Simulation summary

[HSE06@PBE] monoclinic AlGaO3, under biaxial strain of -3% in the (001) plane, other dimensions fixed: calculated E_gap = 5.7 eV; vs experimental value: AlGaO3 (alloy, R-3c): band gap = 6.45 eV (film, XPS energy-loss onset)
[WC] Pb2CO3Br2 in P4/mbm, at 2.5 GPa: hole eff. mass (directional harmonic avg.) = 0.787 m₀
[rev-vdW-DF2] RhCo in P-6m2, +2% biaxial strain in the (0001) plane: cell volume per atom = 13 A^3/atom
[PBE+D3(BJ)] GeSi3O8 in C2/m, no. 12: effective mass of electrons = 0.45 m₀
[GGA-PBEsol] Sc2HfO5 in Cmc21, -3.6% uniaxial strain along [100], other dimensions held: strain energy per atom = 16.63 meV atom⁻¹, uniaxial stress σ (positive in tension) = -10.99 GPa
[GGA-PBEsol] Cu4SeTe3 in P-6m2, no. 187 (remark: doubtful): mean Cu-site bond distance (CN = 8) = 2.677 Å
[rev-vdW-DF2] germanium(IV) bromide in P-43m, no. 215, +4.5% (001) biaxial strain (remark: doubtful): effective mass of electrons = 0.58 m₀
[GFN1-xTB (tight binding)] platinum diselenide, 2D sheet (remark: without LO-TO splitting): maximum zone-center phonon frequency (no LO-TO splitting) = 218 cm⁻¹
[PW91] Ag3Zn in Pm-3m, on the lattice of Pt3Zn: calculated E_gap = 0.0 eV
[PET-OMat-S (machine-learned potential)] CuFeS2O8 in C2/m: minimum optical phonon frequency ω_min at the Γ point (imaginary modes negative) = 71.47 cm⁻¹
[r²SCAN] Lu2TaNbO8 in Immm, -1.2% uniaxial strain along [001]: effective mass of electrons = 1.04 m₀
[PBE+D3(BJ)] AlB3N4 in Imm2, no. 44, under 4 GPa pressure (remark: doubtful): hole eff. mass (directional harmonic avg.) = 1.112 m₀
[r²SCAN] CsCl-type SiRu (remark: without LO-TO splitting): maximum zone-center phonon frequency (no LO-TO splitting) = 230 cm⁻¹
[HSE] Janus SnSSe in P3m1, no. 156, under 4 GPa pressure: calculated E_gap = 1.0 eV; vs experimental value: SnSSe (alloy, P-3m1): band gap = 1.59 eV (nanostructure, diffuse reflectance)
[MACE-MPA-0 (machine-learned potential)] Nb5SiC6 in P31m, no. 157 (remark: without LO-TO splitting): maximum zone-center phonon frequency (no LO-TO splitting) = 538 cm⁻¹
[r²SCAN] Cu2NF in P-4m2, no. 115: density of states N(E) averaged over approximately EF ± 0.2 eV = 0.308 states/eV per atom, mean Fermi velocity ⟨vF⟩ = 3.649 10⁵ m/s